We ran PBEsol on trigonal RbLiTeI6 in #149 and found that its energy of formation is -0.9 eV/atom.
When monoclinic GeZr2O6 in #8 is calculated with r2SCAN+D3(BJ), the static permittivity is 22.
In the lab, unstrained Ta3Au (Pm-3n) shows a volume of 17.78 Å³/atom (diffraction). We ran SCAN+rVV10 on A15 Ta3Au (+1% [001] uniaxial strain) and found that its volume is 17 Å³/atom.
When ZrRhBi in F-43m (+1% biaxial strain in the (001) plane) is calculated with PBEsol, the lowest optical phonon at the zone centre (negative if imaginary) is 154.8 cm⁻¹.
In experiments on HfSi (Pnma), the formation enthalpy is -142 kJ/mol (298 K). We ran WC on orthorhombic HfSi in #63 (remark: doubtful: it includes the strain energy of another functional's geometry) and found that its energy of formation is -0.9 eV/atom.
We ran PBEsol on rhombohedral MgHfO3 in #148 (same cell size and shape as CdHfO3) and found that its lowest optical phonon at the zone centre (negative if imaginary) is 95.51 cm⁻¹, its mean electronic relative permittivity is 3.985, its long-wavelength refractive index (mean over directions) is 1.996 and its birefringence (extraordinary less ordinary index) is -0.142.
In the lab, NaO (P-62m) shows a volume of 12.40 Å³/atom (diffraction). When hexagonal NaO in #194 is calculated with PBEsol, the volume is 12 Å³/atom.
We ran HSE06 on hexagonal RbAlPH in #186 and found that its computed band gap is 3.0 eV.
We ran rVV10 on Ge3S4Se2 in P3m1 and found that its volume is 22 Å³/atom.
We ran r2SCAN on tetragonal HfLu2Au in #123 and found that its density is 12.93 g/cm³, its mean distance to the nearest neighbour is 3.095 Å, its lattice constant a is 3.338 Å, its lattice constant c is 8.363 Å and its mean distance from the Lu site to its 12 nearest neighbours is 3.217 Å.
We ran HSE06+D3(BJ) on rhombohedral Sc2N in #166 and found that its energy of formation is -1.5 eV/atom.
We ran r2SCAN+D3(BJ) on rhombohedral In2SeS in #160 and found that its volume is 28 Å³/atom.
When hexagonal Zr3Ag2AuAl3 in #189 is calculated with PBEsol, the density of states within about 0.2 eV of the Fermi level is 0.615 states/eV per atom, the shear modulus (Hill average) is 46.40 GPa, the Young's modulus (Hill average) is 124.0 GPa, the elastic constant C11 is 192.4 GPa, the elastic constant C12 is 86.16 GPa and the elastic constant C13 is 114.5 GPa.
When monoclinic KNa2TlBrCl3 in #6 ((001) biaxial strain, ε = +1.5%) is calculated with CAM-B3LYP (remark: without LO-TO splitting), the top optical phonon is 161 cm-1.
We ran PBEsol on monoclinic La3Pt6CuAu2 in #12 and found that its density of states within about 0.4 eV of the Fermi level is 0.313 states/eV per atom, its shear modulus (Hill average) is 27.59 GPa, its Young's modulus (Hill average) is 77.88 GPa, its highest zone-centre vibration of the computed cell is 170.6 cm⁻¹, its energy of mixing from LaPt2Au and LaPt2Cu in the P4/mmm structure is 3.551 meV/atom and its Poisson's ratio (Hill average) is 0.411.
When Sn3Ge5 in Cm (+2% biaxial strain in the (001) plane) is calculated with N12, the density of states within about 0.2 eV of the Fermi level is 0.067 states/eV per atom.
When Hg2Zn3S2Te3 in Imm2 (-1% uniaxial strain along [100]) is calculated with r2SCAN, the volume is 27 Å³/atom.
We ran PBEsol on rhombohedral CdZn6Te7 in #160 and found that its computed band gap is 0.9 eV.
When rhombohedral Sc3In3ZrSe8 in #166 is calculated with PBEsol, the shear modulus (Hill average) is 27.61 GPa, the Young's modulus (Hill average) is 67.03 GPa, the elastic constant C11 is 83.43 GPa, the elastic constant C12 is 20.17 GPa, the elastic constant C13 is 19.52 GPa and the elastic constant C33 is 67.85 GPa.
When rhombohedral KNa2Au3Sb2 in #166 is calculated with PBEsol, the bulk modulus is 30 GPa.
We ran EV93 on Al6N5P in P31m and found that its mean electron mass is 0.31 m_e.
When rhombohedral LiGaSn2O6 in #146 is calculated with ωB97X, the computed band gap is 8.8 eV.
We ran LDA on cubic NbIrPb in #216 and found that its computed band gap is 0.7 eV.
When tetragonal K2NaInF6 in #87 (same cell size and shape as Rb2NaInF6) is calculated with PBEsol, the mean distance to the nearest neighbour is 2.242 Å and the mean distance from the K site to its 12 nearest neighbours is 3.085 Å.
When monoclinic AlBiO3 in #12 is calculated with HSE06, the volume is 12 Å³/atom.
When orthorhombic ZrTiGe2O8 in #21 is calculated with r2SCAN, the volume is 12 Å³/atom.
When rhombohedral Hg4CdS5 in #160 is calculated with r2SCAN, the energy of formation is -0.3 eV/atom.
We ran r2SCAN on trigonal Ga5AlP3As3 in #156 and found that its volume is 22 Å³/atom.
When orthorhombic NbW2Si6 in #21 is calculated with PBEsol, the density of states within about 0.2 eV of the Fermi level is 0.244 states/eV per atom, the shear modulus (Hill average) is 163.1 GPa, the Young's modulus (Hill average) is 391.6 GPa, the Poisson's ratio (Hill average) is 0.201, the longitudinal speed of sound in a polycrystal is 7.151 km/s and the transverse speed of sound in a polycrystal is 4.375 km/s.
We ran r2SCAN on tetragonal SrAgSi3 in #107 (+2.4% (110) biaxial strain, out-of-plane dimension fixed) and found that its lowest optical phonon at the zone centre (negative if imaginary) is 89.88 cm⁻¹.
We ran WC on tetragonal Na2AlGaS4 in #121 and found that its elastic constant C33 is 137.6 GPa, its elastic constant C44 is 15.06 GPa, its Poisson's ratio (Hill average) is 0.281, its longitudinal speed of sound in a polycrystal is 4.658 km/s, its transverse speed of sound in a polycrystal is 2.570 km/s and its elastic Debye temperature is 316.2 K.
We ran PBEsol on monoclinic Li4AuI2Cl in #10 and found that its shear modulus (Hill average) is 16.34 GPa, its Young's modulus (Hill average) is 40.67 GPa, its Poisson's ratio (Hill average) is 0.244, its longitudinal speed of sound in a polycrystal is 3.119 km/s and its transverse speed of sound in a polycrystal is 1.814 km/s.